Computed values

Calculations on BeSiAs2 (space group Pna21) with DFT (PBEsol) yield a compression modulus of 82 GPa.

With DFT (PBEsol), we obtain for chalcopyrite zinc germanium arsenide a lowest zone-center optical phonon frequency (negative if imaginary) of 66.43 cm-1.

With DFT-LDA, we obtain for Ti2MoGeSi5 (space group C2) a DOS near EF (about ±0.2 eV) of 0.294 states/eV per atom.

Calculations on CsCl-type potassium hydride (+1.2% biaxial strain parallel to (001)) with DFT-LDA yield a mean atomic volume of 17 Å³ per atom. As measured, unstrained KH (Fm-3m) has a volume of 23.15 Å³/atom (diffraction).

With OFR2, we obtain for A15 Nb3Si (space group Pm-3n) a mean atomic volume of 16 Å³ per atom. In experiments on Nb3Si (Pm-3m), the volume is 18.79 Å³/atom (diffraction).

Calculations on NbHf3C4 (space group Pmmm) with MACE-MPA-0 (machine-learned potential) yield a formation enthalpy of -0.9 eV per atom.

Calculations on Fe3GaSi2 (space group P4/mmm) with WC yield a DOS near EF (about ±0.4 eV) of 0.639 states/eV per atom.

Calculations on lanthanum tantalate (space group I41/a) (+3.6% (001) biaxial strain, out-of-plane dimension fixed) with r2SCANh+SOC yield a theoretical min. direct gap of 6.141 eV, a strain energy of 32.91 meV per atom and a direction-averaged in-plane stress σip (positive for tension) of 9.363 GPa.

Calculations on ScTiRuFe (space group F-43m) with MACE-MPA-0 (machine-learned potential) yield a mean atomic volume of 15 Å³ per atom.

Calculations on B3NP2 (space group Imm2) with r2SCAN meta-GGA yield a hole effective mass mh* harmonically averaged over directions of 0.279 mₑ.

Calculations on Nb6Mo3W (space group Amm2) with r2SCAN meta-GGA yield a theoretical bandgap energy of 0.0 eV.

With AM05, we obtain for TaWMo4 (space group P-3m1) a DOS near EF (about ±0.2 eV) of 0.463 states/eV per atom.

Calculations on Pt2NiAl (space group P4/mmm) with DFT (PBEsol) yield a formation enthalpy of -0.7 eV per atom.

Calculations on perovskite lanthanum indate with r2SCAN meta-GGA yield a formation enthalpy of -2.8 eV per atom.

With DFT (PBEsol), we obtain for cubic Na3PSe4 (space group I-43m) a theoretical min. direct gap of 0.969 eV.

With DFT (PBEsol), we obtain for Ag2CdZrS4 (space group I-42m) (-0.5% biaxial strain parallel to (100)) a lowest zone-center optical phonon frequency (negative if imaginary) of 29.37 cm-1.

With DFT (PBEsol), we obtain for Gd3ZrO (space group P-4m2) (uniaxially strained by -4.5% along [001], zero transverse strain) a DOS near EF (about ±0.4 eV) of 0.992 states/eV per atom, a max. Γ phonon freq. (computed cell) of 487.1 cm-1, a maximum spin magnetic moment on a single atom of 6.946 μ_B, a strain energy of 19.04 meV per atom and an applied uniaxial stress (σ > 0 for tension) of -6.724 GPa.

With DFT (PBEsol), we obtain for PdNi2Sn (space group P4/mmm) (remark: without LO-TO splitting) a maximum zone-center phonon frequency (no LO-TO splitting) of 250 cm-1.

With MS1, we obtain for B2Al2NAsP2 (space group C2) a formation enthalpy of -0.4 eV per atom.

With MACE-MPA-0 (machine-learned potential), we obtain for Al5N3As2 (space group Cm) (remark: doubtful: it relaxed to a cell whose proportions differ from the given one's by over 8%) a lowest zone-center optical phonon frequency (negative if imaginary) of 85.32 cm-1.

Calculations on Rb2AgAuS2 (space group P-6m2) with DFT (PBEsol) yield a mean atomic volume of 26 Å³ per atom.

Calculations on Ga2AlP3 (space group Cmc21) with HISS yield a theoretical min. direct gap of 2.895 eV.

With optPBE-vdW, we obtain for Fe3MgSn2 (space group P6/mmm) a formation enthalpy of 0.1 eV per atom.

With SevenNet-0 (machine-learned potential), we obtain for Ba2CuO2Se (space group P4/mmm) a mean atomic volume of 21 Å³ per atom.

Calculations on Ca4Ag3AuSb4 (space group Imm2) with r2SCAN meta-GGA (remark: without LO-TO splitting) yield a maximum zone-center phonon frequency (no LO-TO splitting) of 212 cm-1.

With r2SCAN+rVV10, we obtain for MnPd2Cu (space group Fm-3m) a formation enthalpy of -0.4 eV per atom.

Calculations on wurtzite magnesium selenide (space group P63mc) with r2SCAN meta-GGA yield a total (electronic + ionic) dielectric constant of 7.

With HSE06 hybrid DFT, we obtain for BaPtSn2Si (space group I4mm) a mean atomic volume of 24 Å³ per atom.

With HSE06 hybrid DFT, we obtain for Ca2Pd3Ag (space group R-3m) a theoretical bandgap energy of 0.0 eV.

With DFT (PBEsol), we obtain for PdTeSe (space group P21/m) a DOS near EF (about ±0.2 eV) of 0.438 states/eV per atom, a direction-averaged ωp of 5.140 eV, a ⟨ρλ⟩ (orientational average) of 13.94 10⁻¹⁶ Ω m² and an energy difference ΔE with respect to the P3m1 phase of 11.94 meV per atom.

With DFT (PBEsol), we obtain for TiInSn (space group Cmcm) (remark: without LO-TO splitting) a maximum zone-center phonon frequency (no LO-TO splitting) of 235 cm-1.

With HSE06 hybrid DFT, we obtain for ZnGa2STe2Se (space group P1) a theoretical min. direct gap of 1.868 eV.